Computed values

Co2HfTa3 (#42) | r2SCAN | mean atomic volume 15.8 A^3/atom
CoFe2Sn (#216), (110)-oriented surface | RPBE | E_ads(H) from RPBE -0.59 eV | E_ads(S) from RPBE -2.01 eV | difference in energy of adsorption (H minus S) at the GGA-RPBE level 1.42 eV
Al5CuTe8 (#111), (001)-oriented surface | r2SCAN+rVV10 | electron affinity E_ea calculated with a semilocal XC functional 3.94 eV | depth of the valence band maximum below the vacuum level in semilocal DFT 5.02 eV
CrNi2S4 (#12) | r2SCAN | highest magnetic moment on any atom 2.57 Bohr magnetons | J_s 0.00 T | absolute value of the spin polarization at E_F 0.00 %
Ca3GaO (#221) | r2SCAN+rVV10 | total magnetic moment per atom 0.00 μB/atom
MgSb4Te7 (P-3m1) | r2SCAN+rVV10 | total magnetic moment per atom 0.00 μB/atom
1T-RhTe2 (P-3m1) | r2SCAN+rVV10 | mean atomic volume 24.0 A^3/atom; vs measured: RhTe2 (Pa-3): volume 22.27 Å³/atom (diffraction)
Ti8SiO3(CO3)15 (P1) | r2SCANh | total magnetic moment per atom 0.00 μB/atom
Li3LaBi2 (P-3m1) | r2SCAN | G 29 GPa | tensile modulus 69 GPa
MoPt3Si4 (#62), (013)-oriented surface | r2SCAN | γ_surf 1.76 J/m²
Ge(TeO3)2 (P21/c) | derived from HSE06, and from the study of self-trapping (r2SCAN, with the carrier's self-interaction removed), with any spin-orbit correction | computed conduction band minimum relative to the small hole polaron level, with any spin-orbit correction to E_g 3.53 eV
CdMgPd (#194), (11-20)-oriented surface | r2SCAN | electron work function 4.12 eV
NSb31Si16Zn16 (#5), (20-1)-oriented surface | r2SCAN (remark: may be polar) | γ_surf 0.69 J/m²
NaZn11 (I41/amd) | r2SCAN | mean atomic volume 15.6 A^3/atom
InNa2Pt3 (#166) | r2SCAN | crystal density 10.90 g/cm3 | formation energy with respect to competing phases 7 meV per atom | E_coh 4.09 eV atom⁻¹ | density of states at the Fermi energy 0.37 per eV per atom
CdGaPS (#160) | r2SCAN | computed E_gap 1.66 eV